DFT results

tetragonal Sb2AlP2As (No. 119) by PBE (remark: without LO-TO splitting) → highest zone-center phonon 415 cm-1
trigonal ordered GaTe0.5Se0.5 (No. 164), +3.6% biaxial (0001) strain at constant perpendicular cell length by PBE+D3(BJ) (remark: without LO-TO splitting) → highest zone-center phonon 277 cm-1
monoclinic ordered Ge0.75Si0.25 (No. 12), +3% axial strain in the [001] direction by LDA (remark: without LO-TO splitting) → highest zone-center phonon 457 cm-1
zinc-blende CdTe (No. 216), +2% isotropic strain within the (111) plane by PBEsol+D3 (remark: without LO-TO splitting) → highest zone-center phonon 144 cm-1 [experimental value: unstrained CdTe (F-43m): highest zone-centre phonon 141 cm⁻¹ (Raman scattering)]
monoclinic GeSi2O6 (No. 5), +3% axial strain in the [100] direction by PBE (remark: without LO-TO splitting) → highest zone-center phonon 1083 cm-1
tetragonal WGe2 (No. 139), under 1.5 GPa pressure by PET-MAD-S 1.6 (machine-learned potential) (remark: without LO-TO splitting) → highest zone-center phonon 268 cm-1
orthorhombic ordered Ge0.25Si0.75O2 (No. 65) by rigid-ion Morse (force field) (remark: without LO-TO splitting) → highest zone-center phonon 1022 cm-1
NaCl-type LuTe by PET-OMAD-S (machine-learned potential) (remark: without LO-TO splitting) → highest zone-center phonon 123 cm-1
cubic TiPtSi (No. 216) by PBE (remark: without LO-TO splitting) → highest zone-center phonon 282 cm-1
Sc2ZnO4 (R3m) by SevenNet-l3i5 (machine-learned potential) (remark: without LO-TO splitting) → highest zone-center phonon 622 cm-1
tetragonal Cd4CCl4 (No. 139) by PET-OMAD-S (machine-learned potential) (remark: without LO-TO splitting) → highest zone-center phonon 457 cm-1
Cu2ScAlO4 (C2/m) by SevenNet-l3i5 (machine-learned potential) (remark: without LO-TO splitting) → highest zone-center phonon 696 cm-1